1. Zr2PtAg (P4/mmm, No. 123): PBEsol+SOC mean density of states in a window of roughly ±0.2 eV centred on EF 0.999 states/eV per atom, Fermi-surface average of vF 3.669 10⁵ m/s
2. CaMoO2S (P4/mmm, No. 123): WC mean density of states in a window of roughly ±0.2 eV centred on EF 0.473 states/eV per atom
3. MoTaN2 (P63/mmc, No. 194): GGA-PBEsol mean density of states in a window of roughly ±0.2 eV centred on EF 0.328 states/eV per atom
4. LaGeGa (I-4m2, No. 119), using the LaGeSi cell parameters: r2SCAN+SOC mean density of states in a window of roughly ±0.2 eV centred on EF 0.363 states/eV per atom
5. PtFeNiAl (F-43m, No. 216): LDA mean density of states in a window of roughly ±0.2 eV centred on EF 1.129 states/eV per atom, Fermi-surface average of vF 2.508 10⁵ m/s, spin polarization P close to the Fermi level -59.43 %, maximum atom-resolved spin moment 2.798 Bohr magnetons
6. TiWSi2 (Pmm2, No. 25): r²SCAN mean density of states in a window of roughly ±0.2 eV centred on EF 0.371 states/eV per atom, Fermi-surface average of vF 6.317 10⁵ m/s
7. ordered W0.2Mo0.8 (I4/m, No. 87), (100) in-plane biaxial strain of +1.5%: GGA-PBE mean density of states in a window of roughly ±0.2 eV centred on EF 0.577 states/eV per atom
8. ordered In0.5Ga0.5FeO3 (P-3m1, No. 164), (10-10) in-plane biaxial strain of -0.75%: GGA-PBE (remark: doubtful) mean density of states in a window of roughly ±0.2 eV centred on EF 0.657 states/eV per atom, spin polarization P close to the Fermi level -78.07 %, strain energy -4.317 meV per atom
9. FeB (Pnma, No. 62): GGA-PBE mean density of states in a window of roughly ±0.2 eV centred on EF 0.746 states/eV per atom, spin polarization P close to the Fermi level -67.21 %, maximum atom-resolved spin moment 1.276 Bohr magnetons; vs observed: ordered moment = 1.1 μB (for Fe, 4 K, magnetisation)
10. PdNi (P-3m1, No. 164), (0001) in-plane biaxial strain of -1%: revPBE mean density of states in a window of roughly ±0.2 eV centred on EF 1.884 states/eV per atom, Fermi-surface average of vF 2.193 10⁵ m/s, spin polarization P close to the Fermi level -73.30 %, maximum atom-resolved spin moment 0.840 Bohr magnetons
11. RhCu2Al6 (C2/m, No. 12), under 15 GPa: rSCAN (remark: doubtful) mean density of states in a window of roughly ±0.2 eV centred on EF 0.247 states/eV per atom
12. CuGaSi (P4/nmm, No. 129), ε_biax = -4.5% in the (001) plane, all other strains zero: GGA-PBE mean density of states in a window of roughly ±0.2 eV centred on EF 0.243 states/eV per atom, mean in-plane stress (negative in compression) -10.54 GPa